Benchmark for rhombohedral AgTaO3 (R3c)

Lattice constant c. Calculations give 14.04 Å with RPBE, 13.93 Å with BEEF-vdW, 13.76 Å with HSE06, 13.81 Å with PBEsol, 13.68 Å with r2SCAN0, 13.84 Å with PBE+D3, 14.15 Å with vdW-DF2, 13.76 Å with PBE0, 14.01 Å with revPBE, 13.83 Å with LAK, 13.91 Å with B3LYP, 13.77 Å with r2SCAN, 13.74 Å with SCAN and 13.93 Å with PBE. Experiment gives 13.716 Å (trigonal).

Volume. Calculations give 12.65 Å³/atom with BEEF-vdW, 12.03 Å³/atom with r2SCAN+D4, 11.6 Å³/atom with LDA, 12.32 Å³/atom with optB88-vdW, 12.56 Å³/atom with rVV10, 11.96 Å³/atom with PBEsol, 12.14 Å³/atom with revTPSS, 11.97 Å³/atom with r2SCAN0, 12.16 Å³/atom with HSE06, 11.87 Å³/atom with HSE06+D3, 12.15 Å³/atom with PBE0, 12.12 Å³/atom with r2SCAN, 12 Å³/atom with r2SCAN+rVV10 and 12.46 Å³/atom with PBE. In the lab it is 12.10 Å³/atom (diffraction).

Lattice constant a. Calculations give 5.478 Å with PBEsol, 5.532 Å with HSE06, 5.567 Å with PBE, 5.537 Å with revPBE+D3, 5.636 Å with BLYP, 5.586 Å with B3LYP, 5.642 Å with RPBE, 5.507 Å with SCAN, 5.689 Å with vdW-DF2, 5.59 Å with LAK, 5.516 Å with r2SCANh, 5.532 Å with PBE0, 5.621 Å with revPBE and 5.522 Å with r2SCAN. In the lab it is 5.528 Å (diffraction) and 5.528 Å (trigonal).